Computed values

According to DFT-r2SCAN, tetragonal BeHgSe2 (I-42d) has a lattice thermal conductivity along the a axis at 300 K from the Boltzmann transport equation with r2SCAN of 1.60 W m-1 K-1, a b-axis κl at T = 300 K obtained by solving the BTE with the r²SCAN functional of 1.60 W m-1 K-1, a c-axis lattice thermal conductivity at 300 K from the Boltzmann transport equation with r2SCAN of 1.42 W m-1 K-1, a Λ at κ_cum/κL = 0.5 (r2SCAN phonon BTE, 300 K) of 71.1 nm, a mean κ_lat at 300 K with no phonon–isotope scattering (r2SCAN phonon BTE) of 1.55 W m-1 K-1 and a 4ph scattering rate Γ_4ph normalised by the total rate for heat-carrying modes at 300 K (BTE with r2SCAN force constants) of 25.0 %.
According to r2SCANh, triclinic LiCdBO3 (lithium cadmium borate) (P-1) has an atomic volume of 10.9 Å³/atom. When it is measured, the volume is 10.99 Å³/atom (diffraction).
According to Boltzmann equation in PET-MAD, on a structure that the potential relaxed and DFT didn't, triclinic Nb4SrO10 (P1) (temperature: 300) has a mean LTC at 300 K (phonon Boltzmann equation, machine-learned force field) of 4.07 W m-1 K-1, a highest principal lattice thermal conductivity at 300 K from the Peierls–Boltzmann equation with a machine-learned force field of 4.66 W m-1 K-1, a lattice thermal conductivity along the least conductive direction at 300 K (BTE, machine-learned potential) of 3.08 W m-1 K-1, a MLIP-based Boltzmann-transport lattice thermal conductivity anisotropy (highest/lowest direction) at 300 K of 1.51, a direction-averaged LTC in the isotopically pure limit at 300 K (MLP-based phonon BTE) of 4.07 W m-1 K-1 and a mean relative phonon linewidth at 300 K (BTE, machine-learning potential) of 2.13 %.
At the DFT-HSE06 level, cubic ordered AlSb0.25P0.75 (P-43m) shows a net magnetization of 0.00 μB/atom.
At the DFT-r2SCAN level, the (100) tetragonal UMg3N4 surface (I4/mmm) shows a γ_surf of 1.05 J/m².
According to DFT-r2SCAN, tetragonal MoZrP (P4/nmm) has a bulk modulus of 157 GPa.
At the DFT-r2SCAN level, the (010) surface of Y5Al2O2 (Imma) shows a γ_surf of 0.89 J/m².
According to r2SCAN+rVV10, the (211) surface of Ag2CdSnTe4 (I-42m) has a γ_surf of 0.43 J/m².